Formula & Symmetry & Functional & Remark & Result & experimental value \\
\hline
palladium cobaltate delafossite & - & revPBE & - & shear modulus of a randomly oriented polycrystal 82.1 GPa; Young's modulus of a randomly oriented polycrystal 215 GPa; orientation-averaged Poisson's ratio 0.309; second-order elastic constant C$_{11}$ 286 GPa; second-order elastic constant C$_{12}$ 106 GPa; second-order elastic constant C$_{13}$ 119 GPa & - \\
rocksalt strontium oxide & - & r2SCAN+rVV10 & - & lattice constant a 5.140 Å & a = 5.15 Å (rock salt) \\
orthorhombic cadmium stannate & - & revPBE+D3 & - & formation energy per atom -1.32 eV atom⁻¹ & - \\
Ca5(BO3)3F & Cm & GGA-PBEsol & - & formation energy per atom -3.06 eV atom⁻¹ & - \\
iridium triarsenide & Im$\bar{3}$ & GGA-PBEsol & - & formation energy per atom -0.43 eV atom⁻¹ & - \\
Sr2InNbO6 & P21/c & revPBE+D3 & - & lattice constant a 5.742 Å; unit cell dimension b 5.791 Å; unit-cell parameter c 9.967 Å; interaxial angle β 125.26 deg & a = 5.733, b = 5.748 Å (X-ray powder diffraction, on the paper's own axes) \\
vanadium(III) chloride & R$\bar{3}$ & optB88-vdW & - & local spin moment on V 1.71 μB & - \\
hexagonal copper(II) sulfide & - & GGA-PBE & without LO-TO splitting & highest Γ-point phonon frequency 428 1/cm & CuS (hexagonal covellite, P63/mmc): highest zone-centre phonon 471 cm⁻¹ (film, Raman spectroscopy) \\